CdSb2O6 (P-31m): theory against experiment

### Band gap
| source | value | notes |
|---|---|---|
| optB86b-vdW | 1.49 eV | calculated |
| HSE06 | 3.54 eV | calculated |
| PBEsol | 1.51 eV | calculated |
| HSE06@PBE | 3.32 eV | calculated |
| LDA | 1.47 eV | calculated |
| GW (G0W0@r2SCAN) | 4.05 eV | calculated |
| an optimally tuned hybrid with spin-orbit coupling | 4.31 eV | calculated |
| PBE0@PBE | 4.04 eV | calculated |
| PBE | 1.43 eV | calculated |
| G0W0 with spin-orbit coupling | 4.10 eV | calculated |
| r2SCAN | 2.42 eV | calculated |
| LDA (VWN) | 1.47 eV | calculated |
| r2SCAN+rVV10 | 2.43 eV | calculated |
| mBJ | 3.67 eV | calculated |
| measured | 3.48 eV | optical gap, at an unstated temperature, from a diffuse-reflectance Tauc plot, on a powder |

### Lattice constant a
| source | value | notes |
|---|---|---|
| PBEsol | 5.279 Å | calculated |
| r2SCAN | 5.264 Å | calculated |
| measured | 5.231 Å | PbSb2O6 type |
| measured | 5.24 Å | powder XRD |
| measured | 5.24 Å | powder XRD |
| measured | 5.24 Å | PbSb2O6 type |

### Lattice constant c
| source | value | notes |
|---|---|---|
| r2SCAN | 4.836 Å | calculated |
| PBEsol | 4.816 Å | calculated |
| measured | 4.8 Å | PbSb2O6 type |
| measured | 4.796 Å | powder XRD |
| measured | 4.803 Å | powder XRD |
| measured | 4.799 Å | powder XRD |